{"compound": "Ba2AgInO4", "space_group": "P4/mmm, No. 123", "method": "the study of doping limits (r²SCAN, against HSE06's band edges)", "EF − EV at the p-type doping limit [eV]": 0.21}
{"compound": "ilmenite MgSnO3", "method": "the study of doping limits (r²SCAN, against HSE06's band edges)", "n-type Fermi-level pinning position below the conduction band edge [eV]": 0.12, "EF − EV at the p-type doping limit [eV]": 2.02}
{"compound": "Ca2YW2O8(AsO4)", "space_group": "I4_1/a, No. 88", "experimental value": "density 5.95 g/cm³ (paraniite-(Y), single crystal, calculated from X-ray cell)", "method": "DFT-HSE06", "mass density [g/cm³]": 5.92, "formation energy ΔEcp relative to the most competing phases [meV per atom]": 1}
{"compound": "α-AlO(OH)", "system": "(100) surface plane", "method": "r²SCAN+rVV10", "ionization energy [eV]": 7.02}
{"compound": "Zr5Sn4 (30-34)", "space_group": "P6_3/mcm, No. 193", "method": "DFT-r2SCAN", "vacuum work function [eV]": 4.07}
{"compound": "LaMgIn5 (112)", "space_group": "P4/mmm, No. 123", "method": "DFT-r2SCAN", "surface energy [J/m2]": 0.63}
{"compound": "perovskite YCrO3", "system": "Va_Cr[0] center", "method": "DFT-r2SCAN", "total magnetic moment change ΔM upon vacancy formation [μ_B]": 0.10}
{"compound": "NiCd", "space_group": "Fd-3m, No. 227", "system": "Va_Ni[0] center", "method": "DFT-r2SCAN", "total magnetic moment change ΔM upon vacancy formation [μ_B]": -2.18}
{"compound": "ThBi2", "space_group": "Pnma, No. 62", "method": "DFT-r2SCAN", "minimum swap energy ΔE_swap over pairs of unlike atoms [eV]": 2.88}
{"compound": "NbMo4Si3 (411)", "space_group": "I4/mcm, No. 140", "method": "DFT-r2SCAN", "surface energy [J/m2]": 2.46}
{"compound": "Zn2GeTe4", "space_group": "I-42m, No. 121", "method": "DFT-r2SCAN", "bulk modulus K [GPa]": 32}
{"compound": "CdZn3Se4", "space_group": "P-43m, No. 215", "method": "r²SCAN, with the LDA for the positron", "bulk positron lifetime [ps]": 239}
{"compound": "BaAl2O4", "space_group": "Pnma, No. 62", "experimental value": "BaAl2O4 (P6322): volume 14.88 Å³/atom (diffraction)", "method": "DFT-r2SCAN", "atomic volume [Å3/atom]": 11.8}
{"compound": "La3Au4 (10-11)", "space_group": "R-3, No. 148", "method": "DFT-r2SCAN", "vacuum work function [eV]": 2.95}
{"compound": "NaAu4Cd2", "space_group": "I4/mmm, No. 139", "method": "DFT-r2SCAN", "magnetization M [μB per atom]": 0.00}
{"compound": "Hg(SCN)2", "space_group": "C2/m", "method": "DFT-HSE06", "computed min. direct gap [eV]": 3.46}